Calculated properties

PBE+D3(BJ) run on trigonal ordered W0.5Mo0.5S1.5Te0.5 (P3m1) finished: cell parameter a = 3.234 Å, cell length c = 24.93 Å
DFT-PBEsol run on monoclinic InGa2As2Sb (Cm), substitutional Si impurity at the Ga site, under -1% of biaxial strain in the (001) plane (on the ordered crystal's own axes), 1 in 10 finished: cell parameter a = 7.313 Å, unit-cell parameter b = 12.54 Å, cell length c = 4.149 Å, average distance from the dopant site to its 4 nearest neighbors = 2.459 Å, ΔV/V (per-atom volumes) = 0.097 %
DFT-PBE run on trigonal AuCuSn2 (P-3m1) finished: cell parameter a = 4.310 Å, cell length c = 5.335 Å, ρ = 9.635 g/cc, mean nearest-neighbor separation = 2.719 Å, shortest nearest-neighbor distance = 2.668 Å; vs expt.: a = 4.26, c = 5.269 Å (single crystal, X-ray diffraction)
DFT-PBE run on rhombohedral FePd (R-3m) finished: cell parameter a = 2.718 Å, cell length c = 13.06 Å, ρ = 9.677 g/cc, mean nearest-neighbor separation = 2.683 Å, shortest nearest-neighbor distance = 2.683 Å